Ba$_3$Cu$_2$Zn$_2$As$_4$ (P$\bar{3}$m1) was studied in r2SCAN+rVV10, where its interband threshold energy E$_{ib}$ equals 1.14 eV, its solar absorptance at zero transmittance equals 62 %, its daylight transmission at 10 nm thickness equals 30 %, its hyperbolic bandwidth equals 0.00 eV and its mean imaginary part of the interband dielectric function from 800 to 2500 nm equals 1.2.

Within DFT (r2SCAN), M-niobium(V) oxide is found to have an occupation n_4d per Nb atom of 2.5, an occupied Nb 4d band center relative to the valence band maximum of -3.86 eV, an occupation n_2p per O atom of 4.8 and an occupied O 2p band center relative to the valence band maximum of -2.67 eV.

Y$_6$Si$_2$Te$_3$S (C2/m) was studied in r2SCAN+rVV10, where its occupation n_4d per Y atom equals 2.1, its band center ε_4d − E$_F$ of occupied Y states equals -3.09 eV, its occupation n_3p per Si atom equals 3.3, its band center ε_3p − E$_F$ of occupied Si states equals -1.89 eV, its occupation n_5s per Te atom equals 1.6 and its band center ε_5s − E$_F$ of occupied Te states equals -12.31 eV.

Ba$_5$RhAu$_2$O (Cmc2$_1$) was studied in DFT (r2SCAN), where its Ba 5d partial density of states at the Fermi level per eV per Ba atom equals 0.59, its Rh 4d partial density of states at the Fermi level per eV per Rh atom equals 0.16, its Au 5d partial density of states at the Fermi level per eV per Au atom equals 0.024 and its O 2p partial density of states at the Fermi level per eV per O atom equals 0.073.

MgIBr (P2$_1$/m) was studied in hybrid DFT (HSE06), where its calculated E$_g$^dir equals 4.59 eV, its calculated energy gap including spin-orbit interaction equals 4.35 eV and its calculated lowest direct bandgap including spin-orbit interaction equals 4.35 eV.

Tl$_5$Te$_3$ (I4/mcm) was studied in r2SCAN+rVV10 (remark: metallic, and in good metals electrons carry most of the heat), where its ratio of bulk modulus to shear modulus equals 2.20, its longitudinal wave speed c$_L$ equals 2.37 km s⁻¹, its transverse sound velocity equals 1.26 km s⁻¹, its mean acoustic wave velocity equals 1.41 km s⁻¹, its Θ$_D$ equals 132 K and its minimal lattice thermal conductivity (k$_{min}$) equals 0.27 W m⁻¹ K⁻¹. Experiment gives Tl5Te3 (I4/mcm) a Debye temperature of 96 K (calorimetric, specific heat between 1.8 and 4.2 K).

Within DFT (r2SCAN), Ti$_3$CSb (Cmcm) is found to have a reflectivity for light of wavelength 450 nm of 41 %, a reflectivity for light of wavelength 550 nm of 45 %, a reflectivity for light of wavelength 633 nm of 48 % and a reflectivity for light of wavelength 650 nm of 49 %.

LuSeAt (Pmmn) was studied in r2SCAN+rVV10, where its occupation n_5d per Lu atom equals 1.9, its occupation n_4f per Lu atom equals 14, its occupied Lu 4f band center relative to the valence band maximum equals -4.59 eV, its occupation n_4p per Se atom equals 4.7, its occupied Se 4p band center relative to the valence band maximum equals -2.34 eV and its occupation n_6p per At atom equals 5.2.

MnTi$_3$S$_8$ (R$\bar{3}$m) was studied in r2SCAN+rVV10, where its magnetization M equals 0.00 μB/atom.

Within DFT (r2SCAN), rhodium oxyhydroxide (Pmn2$_1$) is found to have a calculated bandgap of 1.36 eV.

Within DFT (r2SCAN), ThCu2Sn2 (P4/nmm) is found to have an Im ε$_{inter}$ at ħω = 3 eV of 16 and an Im ε$_{inter}$ at ħω = 5 eV of 11.

Within r2SCAN+U+rVV10 shifted to the HSE06 gap, ferrous tetrafluoroborate (C2/m) is found to have a photon energy at which the direct absorption coefficient reaches 1 μm⁻¹ of 7.36 eV, a calculated absorption onset relative to the band gap of 2.97 eV, a photon energy at which the direct absorption coefficient reaches 10 μm⁻¹ of 9.47 eV, a direct absorption coefficient at 589 nm of 0.00 per μm and a limiting efficiency of a 0.5-micrometre-thick solar cell based on the direct absorption spectrum of 0.0 %.